CsFeCrTe3 in Cmcm by r²SCAN+rVV10 → volume 31.3 Å³ per atom
LaB2 in P6/mmm by r²SCAN → volume 13.8 Å³ per atom
La2MgTcO6 in P21/c by r²SCAN → volume 12.5 Å³ per atom
YMnAs in P4/nmm by r²SCAN → volume 19.5 Å³ per atom
NbFe4P2 in P42/mnm by r²SCAN → volume 12.1 Å³ per atom
Li2MnOSe in I4/mmm by r²SCAN → volume 13.1 Å³ per atom
BaPdS2 in Cmcm by r²SCAN → volume 25.9 Å³ per atom
Ni2FeSe4 in C2/m by r²SCAN → volume 17.9 Å³ per atom
ZrGeSi in Cmcm by GGA-PBEsol → volume 17.1 Å³ per atom
AgVO3 (silver metavanadate) in Pnma by r²SCAN+U → volume 14.5 Å³ per atom; vs measured: AgVO3 (C2/c): volume 14.08 Å³/atom (diffraction)
CsTl2TaTe4 in I-42m by r²SCAN+rVV10 → volume 39.0 Å³ per atom
Tl2Cu3Pd3O8 in C2/c by HSE06+D3 → volume 12.9 Å³ per atom
double perovskite Sr2NiUO6 by r²SCAN+U → volume 13.6 Å³ per atom
LiMg2Si in Fm-3m by HSE → volume 17.9 Å³ per atom
MoO3 (molybdenum(VI) oxide) in P1 by r²SCAN+rVV10 → volume 12.8 Å³ per atom; vs measured: MoO3 (Pnma): volume 12.69 Å³/atom (diffraction)
calcium metaborate-I by HSE → volume 11.2 Å³ per atom; vs measured: volume 10.98 Å³/atom (diffraction)
CsNa2BP2 in Cm by r²SCAN+rVV10 → volume 28.4 Å³ per atom
Li3MoCl6 in P31m by r²SCAN+U+rVV10 → volume 22.0 Å³ per atom
BaRu2O6 in P-31m by r²SCAN+rVV10 → volume 14.7 Å³ per atom
MnCuP in P4/nmm by r²SCAN → volume 14.6 Å³ per atom
Ag5Pb2O6 in P1 by r²SCAN → volume 14.9 Å³ per atom; vs measured: Ag5Pb2O6 (P-31m): volume 15.03 Å³/atom (diffraction)
tetragonal strontium stannate by r²SCAN → volume 13.2 Å³ per atom; vs measured: SrSnO3 (Pnma): volume 13.13 Å³/atom (diffraction)
HfSeS2 in P21/m by HSE06+D3 → volume 20.8 Å³ per atom
LiHfSe2 in P-3m1 by r²SCAN → volume 19.8 Å³ per atom